DFT results

BiAlSe in Pnma, no. 62 by B3PW91 -> calculated bandgap energy 1.58 eV
CuK2Rb3AsP in R3m, no. 160 by DFT-r2SCAN -> calculated bandgap energy 1.25 eV
GaAl4As5 in I-4, no. 82 by DFT-HSE06 -> calculated bandgap energy 2.11 eV
In3AgAu3Sb2 in I-4m2, no. 119, biaxially strained by -3% in the (110) plane by DFT-HSE06 -> calculated bandgap energy 0.00 eV
Ga2Co2Se5 in P-3m1, no. 164, pressure: 3 GPa by HISS -> calculated bandgap energy 0.00 eV
GeSn3TeSe3 in Imma, Imma order with 50% unlike pairs by DFT-HSE06 -> calculated bandgap energy 0.00 eV
ZnBaSb2 in P4/nmm, no. 129, +2.4% biaxial strain in (001), no Poisson relaxation by r2SCAN+SOC -> calculated bandgap energy 0.00 eV
Cr4N in Pm-3m, no. 221 by WC -> calculated bandgap energy 0.00 eV
In3YLa2S6 in C2/m, no. 12, biaxially strained by +0.75% in the (010) plane by DFT-HSE06 -> calculated bandgap energy 2.03 eV
Ir8Si in I4/mmm, no. 139 by DFT-HSE06 -> calculated bandgap energy 0.00 eV
layered perovskite Nb2Sr2O7 in Cmc2_1, no. 36 by DD-RSH-CAM -> calculated bandgap energy 5.53 eV; vs lab value: band gap 3.9 eV (layered perovskite)
YLaLi2S4 in I-4m2, no. 119 by r2SCAN-L -> calculated bandgap energy 2.39 eV
TiRb2BrCl5 in I4mm, no. 107, +2.25% [110] uniaxial strain, lateral dimensions fixed by DFT-PBEsol -> calculated bandgap energy 1.74 eV
Cd5ZnSe3Te3 in Pm, no. 6 by DFT-PBEsol (remark: doubtful: the gap is so narrow that the bands may be crossed or inverted) -> calculated bandgap energy 0.14 eV
CrF6 in R-3, no. 148, pressure: 6 GPa by DFT-HSE06 -> calculated bandgap energy 3.02 eV
Ta2TiSiC4 in P3m1, P3m1 order with 30% unlike pairs by HSEsol -> calculated bandgap energy 0.00 eV
Ag3Cd in P6_3/mmc, no. 194, biaxially strained by -1.5% in the (0001) plane by DFT-HSE06 -> calculated bandgap energy 0.00 eV
Ti2NbAl5 in I4/mmm by TM -> calculated bandgap energy 0.00 eV
GaPdNiSrSi in Pma2, no. 28 by DFT-HSE06 -> calculated bandgap energy 0.00 eV
COS in R3m by rMGGAC -> calculated bandgap energy 5.70 eV
C10H18Br2N4S2Sn in P-1, no. 2, pressure: 0.5 GPa by DD-PBE0 -> calculated bandgap energy 5.63 eV
NbOBr2I in C2, no. 5 by DFT (LDA) -> calculated bandgap energy 1.17 eV
Bi2S3 in P2_1/m, no. 11, at the lattice parameters of Bi2Se3 by DFT-PBEsol -> calculated bandgap energy 1.00 eV; vs lab value: unstrained Bi2S3 (orthorhombic, Pnma): band gap 1.3 eV
C2BrNO in P-1, no. 2, at the lattice parameters of C2ClNO by rev-vdW-DF2 -> calculated bandgap energy 2.40 eV